Simulation summary

Q: What does MACE-MPA-0 (machine-learned potential) give for Ni₂CoRuSi₈ (space group R-3m) (+3.6% biaxial strain in the (11-20) plane, other dimensions held)?
A: The energy relative to the unstrained structure is 36.76 meV atom⁻¹ and the direction-averaged in-plane stress σ_ip (positive for tension) is 10.87 GPa.

Q: What does PBE give for Co₃Mn (space group P4/mmm) (+2% biaxial strain in the (001) plane, other dimensions held)?
A: The total magnetic moment per atom is 2.1 μB per atom.
Experiment gives unstrained Co0.75Mn0.25 (alloy, Fm-3m) a saturation moment per atom of 0.5 μB (magnetisation).

Q: What does r2SCAN give for YSc2Al3N6 (space group Amm2)?
A: The volume per atom is 11 Å³ per atom.

Q: What does PBE give for ordered Cd₀.₆₂₅Hg₀.₁₂₅Zn₀.₂₅Se (space group P3m1) (+2% uniaxial strain along [0001], other dimensions held) (remark: doubtful: the gap is so narrow that the bands may be crossed or inverted)?
A: The calculated direct gap E_g,dir is 0.089 eV.

Q: What does r2SCAN give for 4H-silicon carbide?
A: The calculated band-gap energy is 2.6 eV.
In the lab, it shows a band gap of 3.23 eV (4H, approximate).

Task: estimate the r2SCAN result for Ba₂SbVO₆ (space group P4/mmm).
Answer: calculated band-gap energy 0.0 eV

Task: estimate the rigid-ion Morse (force field) result for ordered Ba₀.₅Sr₀.₅ZrO₃ (space group P4/mmm) (+6.75% shear strain between [100] and [001]).
Answer: energy relative to the unstrained structure 15.79 meV atom⁻¹ and σ_shear 5.178 GPa

Task: estimate the PBE+U result for EuFe2Pt4Ga6 (space group Immm).
Answer: unit-cell parameter a 5.513 Å, b 8.556 Å and c 9.054 Å

Q: What does LDA (VWN) give for YAlO₃ (yttrium orthoaluminate) (space group I4/mcm)?
A: The calculated direct gap E_g,dir is 3.601 eV.

Task: estimate the PET-MAD-S 1.6+D3(BJ) (machine-learned potential) result for Al8Te3Se3S2 (space group Pm).
Answer: Voigt–Reuss–Hill shear modulus 15.70 GPa and isotropic Young's modulus in the Voigt–Reuss–Hill (VRH) scheme 39.55 GPa

Task: estimate the PET-OMat-S+D3(BJ) (machine-learned potential) result for Cd2SeTe (space group R3m).
Answer: elastic stiffness coefficient c44 9.31 GPa, Voigt-Reuss-Hill Poisson ratio ν_VRH 0.375, polycrystalline longitudinal sound velocity 3.219 km/s, polycrystalline transverse sound velocity 1.440 km/s and θ_D from elastic constants 152.9 K

Q: What does PBEsol give for Co3NiSi8 (space group Cmmm)?
A: The DOS within ~0.4 eV of E_F is 0.270 states/eV per atom.

Task: estimate the LAK result for cubic cesium lead bromide (space group Pm-3m) (+1.5% biaxial strain in the (001) plane, other dimensions held).
Answer: conduction-band effective mass 0.26 m_e

Q: What does r2SCANh give for TiO₂ (titanium dioxide) (space group Pbcn) (on the lattice of GeO2)?
A: The calculated direct gap E_g,dir is 3.967 eV.
Experimentally, unstrained TiO2 (anatase, I41/amd) has a smallest direct gap of 3.5 eV.

Task: estimate the LDA result for ordered GaSb₀.₇₅P₀.₂₅ (space group P-43m).
Answer: formation energy -0.2 eV per atom

Task: estimate the PBE result for CoSc₃BC₃ (space group Cm) (-0.75% uniaxial strain along [100]).
Answer: calculated band-gap energy 0.0 eV